DFT results

Task: estimate the r2SCAN+D4 result for antifluorite Li$_{2}$Se (6 GPa).
Answer: volume per atom 15.4 Å^3/atom
In the lab, Li2Se (Fm-3m) at ambient pressure shows a volume of 18.05 Å³/atom (diffraction).

Q: What does DFT (PBEsol) give for RuAgCu$_{2}$ (space group P3m1, No. 156)?
A: The volume per atom is 13.3 Å^3/atom.

Q: What does PET-MAD-S 1.6+D3(BJ) (machine-learned potential) give for zinc-blende SnC (space group F-43m)?
A: The volume per atom is 15.9 Å^3/atom.

Task: estimate the rSCAN result for Li$_{2}$CN$_{2}$ (space group I4/mmm, No. 139) (6 GPa).
Answer: volume per atom 10.6 Å^3/atom
Experimentally, Li2CN2 (I4/mmm) at ambient pressure has a volume of 11.78 Å³/atom (diffraction).